{"formula": "KIrS2", "sg": "P-3m1", "xc": "DFT (PBEsol)", "reciprocal of the direction-averaged inverse hole effective mass [m_e]": 0.905, "GH [GPa]": 41.54, "Hill-averaged Young's modulus [GPa]": 105.7, "C11 [GPa]": 165.6, "C12 [GPa]": 58.88}
{"formula": "Al2TaC3", "sg": "P-3m1", "xc": "HSE06 hybrid DFT", "remark": "without LO-TO splitting", "maximum zone-center phonon frequency (no LO-TO splitting) [cm⁻¹]": 706}
{"formula": "K2NaLuF6", "sg": "I4/m", "xc": "DFT (PBEsol)", "ε(0)": 11}
{"formula": "CoPt5Cu6", "sg": "P-62m", "xc": "r2SCAN meta-GGA", "remark": "doubtful", "enthalpy of formation [eV per atom]": -0.1}
{"formula": "Lu2O2Te", "sg": "P-3m1", "case": "(10-10) in-plane biaxial strain of +0.5%", "xc": "r2SCAN meta-GGA", "remark": "without LO-TO splitting", "maximum zone-center phonon frequency (no LO-TO splitting) [cm⁻¹]": 476}
{"formula": "Fe2Si", "sg": "P-3m1", "case": "+1% biaxial strain in the (0001) plane", "xc": "PBEsol+SOC", "density of states within about 0.2 eV of the Fermi energy [states/eV per atom]": 0.594, "largest atomic spin magnetic moment [μ_B]": 2.530, "maximum on-site orbital magnetic moment (absolute value) [μ_B]": 0.044}
{"formula": "RuMn", "sg": "R-3m", "case": "constrained to the NiMn lattice", "xc": "r2SCAN meta-GGA", "remark": "without LO-TO splitting", "maximum zone-center phonon frequency (no LO-TO splitting) [cm⁻¹]": 264}
{"formula": "LaYH4", "sg": "P4/mmm", "case": "(1+1) SL", "xc": "HISS", "incompressibility [GPa]": 77}
{"formula": "CaMg2N2", "sg": "P-3m1", "case": "-0.75% uniaxial strain along [0001]", "xc": "BLYP", "energy difference ΔE with respect to the unstrained lattice [meV per atom]": 0.398, "longitudinal stress in uniaxial tension (+) or compression (−) [GPa]": -1.121}
{"formula": "CaMgLaGa", "sg": "F-43m", "xc": "DFT (PBEsol)", "Debye temperature from elastic wave velocities [K]": 274.7}
{"formula": "Ca4SnTe5", "sg": "I4/mmm", "xc": "r2SCAN meta-GGA", "lattice parameter a [Å]": 4.511, "unit cell dimension c [Å]": 32.01, "theoretical density [g/cm³]": 4.677, "average nearest-neighbour interatomic distance [Å]": 3.189}
{"formula": "AgVO3", "sg": "Cm", "xc": "PET-OMAD-S (machine-learned potential)", "V/N [A^3/atom]": 18, "experiment": "AgVO3 (C2/c): volume = 14.08 Å³/atom (diffraction)"}
{"formula": "Sr3Ga2O6", "sg": "I4/mmm", "xc": "DFT (PBEsol)", "enthalpy of formation [eV per atom]": -2.5}
{"formula": "Be2HgZnTe4", "sg": "Cm", "xc": "SevenNet-l3i5 (machine-learned potential)", "V/N [A^3/atom]": 28}
{"formula": "NaIrTe2", "sg": "P63/mmc", "xc": "PBE0", "calculated min. direct gap [eV]": 1.963}
{"formula": "CaRuCoAs2", "sg": "I-4m2", "xc": "BEEF-vdW", "V/N [A^3/atom]": 18}